Calculations on the (11-20) surface of hexagonal-diamond Ge in P63/mmc (8.0 Å film, hydrogen-capped) with DFT (LDA) yield an ionization potential (IP) of 4.77 eV.
With DFT-PBE, we obtain for neutral Y_i in half-Heusler YNiBi (24-atom simulation cell, with respect to the elemental phases) (remark: doubtful: it includes the strain energy of another functional's geometry) a defect formation enthalpy ΔH_f of 3.69 eV.
With DFT-PBEsol, we obtain for the (0001) surface of stannic oxide (SnO2) in P3121 (8.3 Å thick) a surface energy per unit area of 0.53 J m⁻².
In experiments on Cu (Fm-3m), a = 3.61 Å (cubic). With DFT-PBEsol, we obtain for fcc copper a cell length a of 3.557 Å.
When LiGaSe2 (Pna21) is measured, the volume is 22.98 Å³/atom (diffraction). With DFT-PBEsol, we obtain for LGSe (LiGaSe2) in Cm a V/N of 23.1 Å³ per atom.
With DFT-PBE, we obtain for In2GaAsSb2 (010) in Imm2 (6.7 Å thick) a calculated E_gap of 0.00 eV.
Calculations on Si2GeO6 in C222 with DFT-PBE (remark: doubtful) yield a hole effective mass m_h* harmonically averaged over directions of 3.178 m_e.
Calculations on the (010) surface of SiSn in Imm2 (6.3 Å film, hydrogen-capped) with DFT (LDA) yield a CBM depth below vacuum of 4.04 eV.